First-principles data

Crystal, Space group, Theory, Remark, Volume per atom [Å3/atom], measured
ordered Si0.375Ge0.625, #215, DFT (PBE), -, 22.5, -
IrCoGeSi, P21, DFT (PBE), -, 13.1, -
Ge, I41/amd, GFN1-xTB (tight binding), -, 24.4, "Ge (Fd-3m): volume 22.64 Å³/atom (298 K, diffraction)"
Al5GaN6, P31m, r2SCAN meta-GGA, -, 10.6, -
NaCl-type tin telluride, -, r2SCAN meta-GGA, -, 32.4, volume 31.55 Å³/atom (diffraction)
ordered Mg0.5Zn0.5O, #123, r2SCAN meta-GGA, -, 9.5, -
GaB5N5As, P1, r2SCAN+D3(BJ), -, 12.3, -
Mg3ZnO4, R-3m, DFT (PBE), -, 9.7, -
ZrGaH3, Cmcm, DFT (PBEsol), -, 10.1, -
Ag4BrClI2, #107, MACE-MPA-0+D3(BJ) (machine-learned potential), doubtful: it relaxed to a cell whose proportions differ from the given one's by over 8%, 27.5, -
TaTiSi4, #22, r2SCAN meta-GGA, -, 14.2, -
BiSbTe3, #11, PBE+D3(BJ), -, 32.5, -